BePbAs2 in R3m, under uniaxial strain of -3.6% in the [11-20] direction; PBE; atomic volume: 23.6 Å³ per atom
BaLaCo2O6 in P4/mmm, FM ordering; LDA+U (remark: doubtful); net magnetization: 0.56 μB/atom [lab value: Ba0.5La0.5CoO3 (P4/mmm): saturation moment per atom 0.3 μB (5 K, SQUID magnetometry)]
ScAlO3 in R32; LDA (remark: doubtful: it includes the strain energy of another functional's geometry); formation energy from the elements: -3.57 eV per atom
SrPbCl4 in P4/nmm; PET-MAD-S 1.6+D3(BJ) (machine-learned potential); atomic volume: 27.2 Å³ per atom
GaAlBAs3 in P63mc; optB88-vdW; mean density of states in a window of roughly ±0.4 eV centred on E_F: 0.375 states/eV per atom
NbSiC2 in P3m1; SevenNet-0 (machine-learned potential); modulus of rigidity (Hill average): 65.30 GPa; modulus of elasticity (Hill average): 178.4 GPa; C11: 318.4 GPa; C12: 153.6 GPa; C13: 171.2 GPa; C33: 375.1 GPa
ordered Hf0.25Ti0.75O2 in C2/m; GFN1-xTB (tight binding); atomic volume: 9.7 Å³ per atom
Mg2AlVO6 in Cc; PBE; mean distance d_avg of the 4 nearest atoms from the Al site: 1.803 angstrom
Sr2HfTiO6 in Amm2, +1.5% shear strain between [001] and [100]; r2SCAN; electron band mass: 1.95 m₀
Sr2HfRuO6 in P4/mmm; rVV10; mean density of states in a window of roughly ±0.2 eV centred on E_F: 0.240 states/eV per atom; maximum site-projected spin moment: 1.120 μB
InVTe4 in P2/m, biaxially strained by +2.25% in the (001) plane, cell otherwise fixed; PBE+D3(BJ); net magnetization: 0.15 μB/atom
Mn3GaN in Pm-3m; SevenNet-0 (machine-learned potential); atomic volume: 10.8 Å³ per atom [lab value: volume 11.85 Å³/atom (diffraction)]
TaNbW2S8 in P-6m2; rev-vdW-DF2; atomic volume: 18.7 Å³ per atom
In4P2AsSb in R3m; PBEsol+D3(BJ); atomic volume: 27.9 Å³ per atom
Be3ZnO4 in Amm2, +1.5% uniaxial strain along [010]; PBE (remark: without LO-TO splitting); highest Γ-point phonon frequency: 876 cm-1
chalcopyrite MgSiN2, under uniaxial strain of +0.5% in the [001] direction; revPBE (remark: doubtful: the differences between the cells may be largely numerical noise or rounding); hole effective mass (harmonic mean over directions): 1.450 m₀